First-principles data

Within RPBE, BAlN2 [P3m1, no. 156] is found to have an energy relative to the Cm structure of 35.32 meV/atom.
Within PBE+D3(BJ), Li2TaNbN2Cl2 [P-6m2] is found to have a lattice constant a of 3.051 Å, a lattice constant c of 37.77 Å, a density of 6.326 g/cm³ and a mean distance to the nearest neighbour of 2.238 Å.
cubic tungsten carbide (-1% biaxial strain in the (110) plane) was studied in PBE, where its volume equals 10.3 Å³/atom. When unstrained WC (P-6m2) is measured, the volume is 10.38 Å³/atom (300 K, diffraction).
WMo3S4Se4 [P3m1, no. 156] (-1% biaxial strain in the (0001) plane) was studied in GFN1-xTB (tight binding) (remark: doubtful: it relaxed to a cell whose proportions differ from the given one's by over 8%), where its volume equals 18.2 Å³/atom.
Within PBEsol, CoMnO3 [R-3, no. 148] (remark: not the ground state) is found to have a volume of 9.3 Å³/atom.
A freestanding sheet of VSeTe (+3% uniaxial strain in its plane, at right angles to a shortest lattice vector) was studied in PBE, where its density of states within about 0.2 eV of the Fermi level equals 0.297 states/eV per atom, its spin polarisation near the Fermi level equals -23.24 % and its largest spin moment on one atom equals 0.879 μB.
Within PBE, iron [Fm-3m, no. 225] (remark: doubtful) is found to have a density of states within about 0.2 eV of the Fermi level of 1.609 states/eV per atom, a mean Fermi velocity of 3.773 10⁵ m/s, a shear modulus (Hill average) of 175.2 GPa, a Young's modulus (Hill average) of 435.9 GPa, an elastic constant C11 of 424.1 GPa and an elastic constant C12 of 213.5 GPa. Experiment gives Fe (α, Im-3m) a shear modulus of 80 GPa (298 K) and a Young's modulus of 200 GPa.
Within HSE06@PBE, AlB5N6 [R3] (at 6 GPa) is found to have a calculated band gap of 6.57 eV.